Computed values

HSE06@PBE run on MgTe₄Y₂ in P-6m2, ε_biax = +1% in the (0001) plane finished: computed smallest direct gap = 1.946 eV
PBEsol+D3(BJ) run on AsGa₂N in R3m finished: density of states within about 0.2 eV of the Fermi level = 0.123 states/eV per atom
MACE-MPA-0 (machine-learned potential) run on CdSnO₃ (cadmium metastannate) in C2/m, ε_biax = -3.6% in the (001) plane finished: volume = 14.1 Å³ per atom
RPBE run on BiLaOS₂, two-dimensional structure, in-plane εxx = εyy = +2% finished: ionization potential = 5.32 eV
PET-OMat-S (machine-learned potential) run on Ru2CoNiSi8 in Cm, +1% uniaxial strain along [010] finished: energy relative to the unstrained cell = 0.615 meV/atom, uniaxial stress, positive in tension = 1.465 GPa
PBE run on AsFeMg in Pnma finished: lattice constant a = 13.22 Å, lattice constant b = 3.944 Å, lattice constant c = 7.084 Å
PBE run on WP₂ (tungsten diphosphide) in Cmc2₁, +2.4% [100] uniaxial strain, lateral dimensions fixed finished: density of states within about 0.2 eV of the Fermi level = 0.189 states/eV per atom
rev-vdW-DF2 run on Ge₂InSbTe₅ in P3m1, +1.6% [1-100] uniaxial strain, lateral dimensions fixed finished: density of states within about 0.2 eV of the Fermi level = 0.327 states/eV per atom, energy relative to the unstrained cell = 1.484 meV/atom, uniaxial stress, positive in tension = 0.942 GPa
SevenNet-l3i5 (machine-learned potential) run on MgO₆Sn₂Zn in R3 finished: elastic constant C44 = 41.70 GPa, Poisson's ratio (Hill average) = 0.324, longitudinal speed of sound in a polycrystal = 6.037 km/s, transverse speed of sound in a polycrystal = 3.083 km/s, elastic Debye temperature = 451.3 K
PET-OMAD-S (machine-learned potential) run on CHfN₄Nb₃Zr in Imm2, ε_biax = -1% in the (001) plane finished: energy relative to the unstrained cell = 3.465 meV/atom, mean in-plane stress, positive in tension = -4.990 GPa
LDA run on GaInSe₆Y₂ in P-6m2, at 16 GPa (remark: doubtful) finished: density of states within about 0.2 eV of the Fermi level = 0.031 states/eV per atom
PBE run on cubic silver(I) oxide (remark: without LO-TO splitting) finished: top optical phonon = 515 cm⁻¹ [measured: highest zone-centre phonon 540 cm⁻¹ (powder, 300 K, far-infrared absorption)]
HSE06 run on cubic zinc blende aluminum nitride, lattice parameters set to GaN values finished: computed band gap = 4.48 eV [measured: unstrained AlN (zincblende, F-43m): band gap 5.34 eV]
r2SCAN run on O₆Pb₂SnTi in Pmm2, -0.5% axial strain in the [100] direction finished: volume = 13.2 Å³ per atom
PBE run on Ti2PN in P4/mmm finished: energy of formation = -1.00 eV per atom
EAM (force field) run on hexagonal close-packed platinum finished: volume = 15.2 Å³ per atom [measured: Pt (Fm-3m): volume 15.08 Å³/atom (diffraction)]
PET-MAD-S 1.6 (machine-learned potential) run on alpha-sodium trioxovanadate(V), ε_biax = +2% in the (001) plane finished: volume = 14.3 Å³ per atom [measured: unstrained NaVO3 (Cc): volume 13.74 Å³/atom (diffraction)]
HSE06 run on AgInCl4 in C2/m, -0.75% biaxial strain in the (100) plane finished: computed band gap = 2.70 eV
PBEsol run on ordered Sc₀.₈In₀.₂N in C2/m, -1.5% [010] uniaxial strain, lateral dimensions fixed finished: mean electron mass = 0.39 electron masses
PBEsol run on ordered In₀.₅Ga₀.₅Bi in P-4m2 finished: density = 7.181 g/cm³, mean distance to the nearest neighbour = 2.798 Å, lattice constant a = 4.614 Å, lattice constant c = 6.544 Å, mean distance from the Bi site to its 4 nearest neighbours = 2.830 Å
PBEsol run on Ag6InSn in P4/mmm finished: volume = 18.0 Å³ per atom
PBEsol run on AcH2 in Fm-3m, -1.5% uniaxial strain along [111] (remark: without LO-TO splitting) finished: top optical phonon = 961 cm⁻¹
PBEsol run on CdPb₃SeTe₃ in Pmmm, -3.6% axial strain in the [010] direction finished: lattice constant a = 4.434 Å, lattice constant b = 6.078 Å, lattice constant c = 8.789 Å, density = 8.382 g/cm³, mean distance to the nearest neighbour = 3.033 Å, shortest distance from Pb to its first shell of neighbours = 3.039 Å
PBE run on BaCaMg₂Zn₂ in Amm2, +2% biaxial strain in (100), no Poisson relaxation (remark: doubtful) finished: energy relative to the unstrained cell = 3.962 meV/atom